First-principles data

La2PdPtAu2Al4 (space group Amm2) was studied in r2SCAN+SOC, where its calculated energy band gap equals 0.00 eV.
TiZr2S4Se2 (space group #156) (+1% axial strain in the [11-20] direction) was studied in LAK, where its calculated energy band gap equals 0.35 eV.
SrBa2I6 (space group #189) (-0.8% axial strain in the [11-20] direction) was studied in hybrid DFT (HSE06), where its calculated energy band gap equals 3.82 eV.
Hf2PtSe4Te2 (space group Cm) was studied in HSE06+D3(BJ), where its calculated energy band gap equals 0.83 eV.
Within hybrid DFT (HSE06), Zn3Pt2SrBa (space group #8) is found to have a calculated energy band gap of 0.00 eV.
Within OFR2, AlCu2Ca (space group #166) is found to have a calculated energy band gap of 0.00 eV.
SiC (silicon carbide) (space group #156) was studied in r2SCANh, where its calculated energy band gap equals 1.91 eV. As measured, SiC (6H, P63mc) has a band gap of 3.03 eV.
CH8N4O4Te (space group #2) was studied in r2SCAN+rVV10, where its calculated energy band gap equals 3.24 eV.
Within DFT (LDA), Sc4SiSe2S (space group #47) is found to have a calculated energy band gap of 0.00 eV.
BaZrO3 (space group Pm-3m) (on the lattice of BaNpO3) was studied in PBEsol+U, where its calculated energy band gap equals 2.80 eV. Experimentally, unstrained BaZrO3 (cubic perovskite, Pm-3m) has a band gap of 5.3 eV.
Within HSE06+D3(BJ), C18H14O2S2 (space group #2) (under 4 GPa pressure) is found to have a calculated energy band gap of 1.16 eV.
Within hybrid DFT (HSE06), GeSi10C5 (space group #156) (under 4 GPa pressure) is found to have a calculated energy band gap of 0.00 eV.
Within hybrid DFT (HSE06), MoTi2Te6 (space group #12) is found to have a calculated energy band gap of 0.00 eV.
Ir7CoRu4 (space group #5) (-1.2% axial strain in the [010] direction) was studied in hybrid DFT (HSE06), where its calculated energy band gap equals 0.00 eV.
Sc4Pb2BaO9 (space group #166) was studied in DFT (r2SCAN), where its calculated energy band gap equals 2.52 eV.
Ti3Y5N8 (space group #166) (+1.6% axial strain in the [1-100] direction) was studied in hybrid DFT (HSE06), where its calculated energy band gap equals 0.00 eV.
Within r2SCAN-L, NiSe2 (nickel diselenide) (space group #166) is found to have a calculated energy band gap of 0.00 eV.
InGaP2 (space group P3m1) (-4.5% biaxial strain in the (0001) plane, other dimensions held) was studied in HSE06@PBE, where its calculated energy band gap equals 1.57 eV. In experiments on unstrained Ga0.5In0.5P (alloy, F-43m), the band gap is 1.92 eV (298 K, totally disordered alloy, near 1:1 Ga:In).
Zr3SeTe5 (space group #156) was studied in HSE06+D3(BJ), where its calculated energy band gap equals 0.00 eV.
Within DFT (LDA), V2ZrN (space group #129) is found to have a calculated energy band gap of 0.00 eV.
Cs2Hg2Te3 (space group C2/m) (+1.5% shear strain between [100] and [010]) was studied in hybrid DFT (HSE06), where its calculated energy band gap equals 0.87 eV.
Ce2GeCl2 (space group #164) (under 6 GPa pressure) was studied in rev-vdW-DF2, where its calculated energy band gap equals 0.00 eV.
Within DFT (r2SCAN), Be2BaNa2F8 (space group #166) (cell parameters taken from Na2SrBe2F8) is found to have a calculated energy band gap of 8.17 eV.
Within HSE06+D3(BJ), C12H12O4 (space group #12) (under 3 GPa pressure) is found to have a calculated energy band gap of 5.88 eV.
Within HSEsol, 2H-silicon ((11-20) biaxial strain, ε = -1.2%) is found to have a calculated energy band gap of 0.62 eV. When unstrained Si (4-layer polytype, P63/mmc) is measured, the band gap is 1.2 eV (optical transmission).
monoclinic aluminum niobate (+1.5% shear, axes [100] and [010]) was studied in hybrid DFT (HSE06), where its calculated energy band gap equals 5.22 eV.
Within SCAN+rVV10, Hf4C2AsS (space group #187) is found to have a calculated energy band gap of 0.00 eV.
Within hybrid DFT (HSE06), MnRu4Pb3 (space group I4/mmm) (+1.6% biaxial strain in the (001) plane) is found to have a calculated energy band gap of 0.00 eV.
Within DFT (r2SCAN), Zr5Se3S (space group #8) is found to have a calculated energy band gap of 0.00 eV.
Within DFT (r2SCAN), orthorhombic tridymite (silica) (space group #20) (+2.4% (010) biaxial strain, out-of-plane dimension fixed) is found to have a calculated energy band gap of 6.20 eV. Experimentally, unstrained SiO2 (P3221) has an optical gap of 9.65 eV (low-loss EELS onset).
ordered Sn0.5Si2.5N4 (space group #6) (+4.5% shear, axes [010] and [001]) was studied in GFN1-xTB (tight binding), where its calculated energy band gap equals 1.63 eV.
Pb7SSe4Te2 (space group #166) was studied in optB88-vdW, where its calculated energy band gap equals 0.62 eV.